{"compound": "Nb2Cu2SiP", "space_group": "P4mm", "method": "GGA-PBEsol", "formation energy [eV per atom]": -0.56}
{"compound": "Se2TaTl3", "space_group": "P-6m2", "method": "r²SCAN+rVV10", "formation energy [eV per atom]": -0.49}
{"compound": "I4Tl2Zn", "space_group": "P21", "method": "r²SCAN", "formation energy [eV per atom]": -0.75}
{"compound": "GaIr3SiY", "space_group": "P-6m2", "method": "r²SCAN", "formation energy [eV per atom]": -0.87}
{"compound": "rhombohedral gallium(III) fluoride", "method": "r²SCAN+U", "formation energy [eV per atom]": -2.92, "measured": "formation enthalpy -1160 kJ/mol (298 K, thermochemical tables)"}
{"compound": "CaPt2", "space_group": "P63/mmc", "method": "r²SCAN", "formation energy [eV per atom]": -0.96}
{"compound": "IIrTe", "space_group": "P21/m", "method": "r²SCAN+rVV10", "formation energy [eV per atom]": -0.22}
{"compound": "CuSe2Zn", "space_group": "I-42d", "method": "r²SCAN", "formation energy [eV per atom]": -0.47}